Calculated properties

crystal  symmetry  case  method  remark  result  observed
W2SnReS8  P3m1  -  r2SCAN+D3(BJ)  -  density of states within about 0.4 eV of the Fermi energy 0.234 states/eV per atom  -
CoRh  Fd3̄m  -  PBEsol  -  density of states within about 0.4 eV of the Fermi energy 1.319 states/eV per atom; spin polarisation of the electronic states near the Fermi level -23.27 %; maximum local spin moment 1.802 μ_B  -
ordered Ga₀.₅Al₀.₅N  R3m  -  GW (G₀W₀@PBEsol)  -  calculated band gap E_g 3.87 eV  -
CuBr₂  C2/m  +0.8% biaxial strain in the (001) plane  r2SCAN+D3(BJ)  -  cell length a 7.234 angstrom; unit cell dimension b 3.487 angstrom; unit cell dimension c 6.788 angstrom; ρ_calc 4.976 g/cm^3; average nearest-neighbor distance ⟨d_NN⟩ 2.413 angstrom; minimum first-shell coordination distance d_min of Br 2.413 angstrom  CuBr2 (C2/m): a = 7.21, b = 3.47, c = 7.05 Å (on the paper's own axes); unstrained CuBr2 (monoclinic, C2/m): density = 4.77 g/cm³ (298 K)
BAlSb2  R3m  +0.5% biaxial strain in the (0001) plane  PBE  -  V/N 24.3 A^3/atom  -
hcp Ru  -  +0.5% biaxial strain in the (0001) plane  PET-OMat-S (machine-learned potential)  -  V/N 13.9 A^3/atom  unstrained Ru (P63/mmc): volume = 13.55 Å³/atom (diffraction)
HgZnSe2  R3m  -2% biaxial strain in the (0001) plane  PET-OMat-S (machine-learned potential)  -  V/N 26.4 A^3/atom  -
ordered In₀.₅Ga₀.₅Se  P6̄m2  on the lattice of InGaS2  PBE+D3(BJ)  -  bulk modulus 57 GPa  -
LuTaO4  P-4m2  -  PET-OMat-S (machine-learned potential)  -  V/N 11.2 A^3/atom  LuTaO4 (P2/c): volume = 11.92 Å³/atom (diffraction)
PbGe3  P3m1  -  rSCAN  -  ΔH_f 0.22 eV atom⁻¹  -
2H-AlN  -  -  PBE+D3(BJ)-ATM  -  V/N 10.4 A^3/atom  volume = 10.43 Å³/atom (diffraction)
SrSi2  P4132  +2.25% biaxial strain in the (001) plane  r2SCAN  -  V/N 23.8 A^3/atom  unstrained SrSi2 (P4332): volume = 23.26 Å³/atom (diffraction)
InNa₅Ge₂  P2₁/m  +0.8% uniaxial strain along [100]  PBEsol  -  V/N 27.7 A^3/atom  -
TaSiC₂  P3m1  -  PBEsol  -  cell length a 3.203 angstrom; unit cell dimension c 21.86 angstrom; ρ_calc 7.973 g/cm^3; average nearest-neighbor distance ⟨d_NN⟩ 1.960 angstrom  -
Pd₃Co₃FeMn  Pmmm  +4.5% shear strain between [100] and [001]  optB88-vdW  -  total magnetic moment per atom 1.36 μ_B/atom  -
Ni₂Pd₂GeSi₃  Pm  -0.75% uniaxial strain along [001]  PBE  -  cell length a 5.479 angstrom; unit cell dimension b 3.463 angstrom; unit cell dimension c 5.919 angstrom; ρ_calc 7.202 g/cm^3; average nearest-neighbor distance ⟨d_NN⟩ 2.355 angstrom; minimum first-shell coordination distance d_min of Ge 2.419 angstrom  -
Cd₂MgS₃  P6₃mc  -  PET-MAD-S 1.6 (machine-learned potential)  -  V/N 24.5 A^3/atom  -
MgZnO2  P3m1  +1% biaxial strain in the (0001) plane  revPBE  doubtful  harmonic average of the effective mass of holes over crystal directions 0.803 m_0  -
Ga₈PAs₆Sb  Pmm2  +1% biaxial strain in the (001) plane  PBEsol  -  maximum distance from Ga to its first-shell neighbors 2.600 angstrom; ε_⊥ (normal to the (001) plane) -0.921 %  -
Ba4HfZr3O12  Im-3m  +2% biaxial strain in the (001) plane  LDA  -  strain-induced change in total energy 12.87 meV/atom; average in-plane stress (tensile positive) 7.163 GPa  -
zinc-blende AlP  F-43m  -  PBEsol  -  calculated smallest direct gap 3.114 eV  smallest direct gap = 3.62 eV (zincblende, 300 K, excitonic gap, photoluminescence)
Cu₂SrB₂O₆  I4/mcm  -  HSE06  not the ground state; doubtful  maximum local spin moment 0.703 μ_B  -
ZnHgCd₄S₆  Cm  -  SevenNet-0 (machine-learned potential)  -  V/N 25.3 A^3/atom  -
ordered InP₀.₅Sb₀.₅  Pmm2  -  PBE+D3  -  calculated band gap E_g 0.00 eV  -